According to r2SCAN, AsCrPd5 in P4/mmm, No. 123 has a V/N of 15.6 Å3/atom.
At the r2SCAN+rVV10 level, K4Te4Zr in P42/nmc, No. 137 shows a V/N of 41.4 Å3/atom.
According to r2SCAN, CuHg2AlS4 in I-4 has a V/N of 21.8 Å3/atom.
At the r2SCAN level, AsHNa4O5 in Pnma, No. 62 shows a V/N of 12.3 Å3/atom.
According to r2SCAN, Mn3Ni4Ga in I4/mmm has a V/N of 12.2 Å3/atom.
According to r2SCAN, AgCu6Pt5 in Cmmm, No. 65 has a V/N of 13.6 Å3/atom.
At the r2SCAN+rVV10 level, ClOPa in C2/m, No. 12 shows a V/N of 20.6 Å3/atom.
According to r2SCAN+rVV10, As2Ge3P in C2/m, No. 12 has a V/N of 22.9 Å3/atom.
According to r2SCAN, FePt2Rh in Cmmm, No. 65 has a V/N of 14.3 Å3/atom.
According to r2SCAN, IrPt6Rh in P4/mmm, No. 123 has a V/N of 14.9 Å3/atom.
According to r2SCAN, BaH2Te2O8 in P21/c has a V/N of 13.1 Å3/atom. Experiment gives it a volume of 12.87 Å³/atom (295 K, diffraction).
According to r2SCAN, RhSe3Y4 in Cmmm, No. 65 has a V/N of 24.3 Å3/atom.
According to r2SCAN, GeTi in Cmcm, No. 63 has a V/N of 16.0 Å3/atom.
At the r2SCAN level, Ac2N2Se in C2/c shows a V/N of 22.1 Å3/atom.
At the r2SCAN+rVV10 level, Sr5N2S2 in C2/m shows a V/N of 24.9 Å3/atom.
At the r2SCAN+U level, CsCuF6Fe in P1, No. 1 shows a V/N of 15.6 Å3/atom.
According to r2SCAN, AlLi2O4Tl in I-42m, No. 121 has a V/N of 11.5 Å3/atom.
According to r2SCAN+rVV10, RbTl2CaCl5 in Immm has a V/N of 32.4 Å3/atom.
According to r2SCAN+rVV10, C18H19NO2 in P-1 has a V/N of 9.0 Å3/atom.
According to r2SCAN, Cu3La4Rh in Pmm2, No. 25 has a V/N of 24.7 Å3/atom.
At the r2SCAN+U level, Cr2Ni3O24P6Ti in R3, No. 146 shows a V/N of 11.6 Å3/atom.
According to r2SCAN, V3NiRu4 in I4/mmm has a V/N of 13.1 Å3/atom.
At the r2SCAN+U level, K4MoNp3O12 in C2/m, No. 12 shows a V/N of 14.9 Å3/atom.
According to r2SCAN, AuNiSn4 in P21/c, No. 14 has a V/N of 23.2 Å3/atom.
At the r2SCAN level, NbSi2TiY2 in P-4m2, No. 115 shows a V/N of 20.7 Å3/atom.
At the r2SCAN level, Fe3In2S2 in R-3m, No. 166 shows a V/N of 17.1 Å3/atom.
According to r2SCAN+rVV10, PtTe6V2 in C2/m, No. 12 has a V/N of 26.1 Å3/atom.
At the r2SCAN+rVV10 level, Pr2Se4Sr in I-42d, No. 122 shows a V/N of 26.5 Å3/atom.
According to r2SCAN+rVV10, BiMgNa in P4/nmm, No. 129 has a V/N of 28.4 Å3/atom.
At the r2SCAN level, Au2Ba5ORh in Cmc21, No. 36 shows a V/N of 34.1 Å3/atom.
At the r2SCAN level, Cr6US8 in R-3 shows a V/N of 18.2 Å3/atom.
According to r2SCAN, RhSr in Cmcm, No. 63 has a V/N of 27.6 Å3/atom.